* rock salt MgO, strained +1.5% in shear between [001] and [110]: PBEsol+D3(BJ) computed E_gap 4.63 eV [measured: unstrained MgO (Fm-3m): band gap = 7.8 eV]
* Be2Zn2SeS3 (Cm): r2SCAN average bond length from Se to its 4 closest atoms 2.286 angstrom, average bond length from S to its 4 closest atoms 2.244 angstrom
* Ni5Ag3 (Cmmm): AM05 (remark: doubtful: it includes the strain energy of another functional's geometry) formation energy 0.27 eV per atom
* AlB2N3 (P63mc), at 8 GPa: WC computed E_gap 3.74 eV
* NaLi2Nb3O6 (Cm): PBEsol min. optical phonon freq. at Γ (imag. as negative) 166.4 cm-1
* InGa3N3Sb (Pm): r2SCAN ⟨dNN⟩ (N site, 4-fold coordination) 2.100 angstrom
* Y3Pt2NiGa3 (P-62m): r2SCAN (remark: doubtful) density of states N(E) averaged over approximately EF ± 0.2 eV 0.691 states/eV per atom
* Hg2SeTe (P3m1): r2SCAN density ρ 7.759 g cm⁻³, average nearest-neighbor distance 2.742 angstrom, lattice parameter a 4.509 angstrom, c lattice constant 22.16 angstrom, ⟨dNN⟩ (Hg site, 4-fold coordination) 2.766 angstrom
* wurtzite BeSe, biaxially strained by +3% in the (11-20) plane: WC atomic volume 17.8 Å^3/atom
* NaGaIn2Cl6 (R-3): r2SCAN+SOC (remark: doubtful) harmonic mean of the directional hole effective masses 1.297 m0
* HfTaGa (P4/nmm): LDA density of states N(E) averaged over approximately EF ± 0.2 eV 0.724 states/eV per atom
* 1T-TaS2: rev-vdW-DF2 min. optical phonon freq. at Γ (imag. as negative) 222.2 cm-1
* AgAlS2 (P3m1), biaxially strained by +1.5% in the (0001) plane: HSE06 computed E_gap 2.90 eV [measured: AgAlS2 (I-42d): band gap = 3.19 eV (the energy of the direct band-edge exciton, at 300 K, by thermoreflectance spectroscopy, on a single crystal)]
* NbVAl (Imma): HSE06 atomic volume 15.4 Å^3/atom
* TaInO2 (R-3m): LDA computed E_gap 0.00 eV
* NaCd2InSe3S (Cm): PBEsol effective mass of electrons 0.13 m0
* CdHgZn2Te4 (Cm), [100] axis strained uniaxially by +2%: PBEsol (remark: without LO-TO splitting) top zone-centre optical mode 174 cm-1
* AgSnGaF6 (P3): LDA computed E_gap 3.33 eV
* Ti2MoC2Si (P3m1): PBEsol formation energy -0.66 eV per atom
* Au4SnGe3As4 (P1): LDA (remark: doubtful: it includes the strain energy of another functional's geometry) enthalpy of mixing ΔH_mix from the C2 end members AuSnAs and AuGeAs 7.202 meV atom⁻¹
* ZrSnSe3Te (P3m1): LDA (VWN) computed E_gap 0.00 eV
* IrGa2 (Immm), in the IrAl2 lattice: r2SCAN electron-phonon coupling constant λ 0.821, mean free path of electrons at 300 K 6.224 nm
* TaRh2Al (P4/mmm): r2SCAN elastic stiffness constant C13 168.9 GPa, elastic stiffness constant C33 368.0 GPa, elastic stiffness constant C44 133.1 GPa, Poisson's ratio (Voigt–Reuss–Hill average) 0.289, polycrystalline longitudinal elastic wave velocity vl 5.737 km s⁻¹, transverse acoustic velocity vT in polycrystalline form 3.126 km s⁻¹
* chalcopyrite CuAlS2 (I-42d), +1.5% biaxial strain in the (110) plane: HISS (remark: without LO-TO splitting) top zone-centre optical mode 445 cm-1 [measured: unstrained CuAlS2 (I-42d): highest zone-centre phonon = 446 cm⁻¹ (single crystal, 300 K, Raman scattering)]
* Pd5Ga (P-62m): rSCAN (remark: doubtful) density of states N(E) averaged over approximately EF ± 0.2 eV 0.742 states/eV per atom
* CsAlSi (P-6m2): GAM θD from elastic constants 264.2 K
* Zr8AgAuIn2 (C2/m), +3% biaxial strain in the (001) plane, other dimensions held: HISS+SOC (remark: doubtful) elastic strain energy 24.44 meV atom⁻¹
* AlGa2NAs2 (Imm2), +2.25% uniaxial strain along [100], other dimensions held: r2SCAN min. optical phonon freq. at Γ (imag. as negative) 76.11 cm-1
* LaSeCl (F-43m): vdW-DF-C09 effective mass of electrons 0.94 m0
* NaSe (C2/m): rMGGAC computed lowest direct bandgap 1.616 eV
* Pd3PtS8 (P-3m1): rVV10 computed E_gap 0.00 eV
* Ti3NbC2 (R-3m): MACE-MPA-0 (machine-learned potential) atomic volume 13.5 Å^3/atom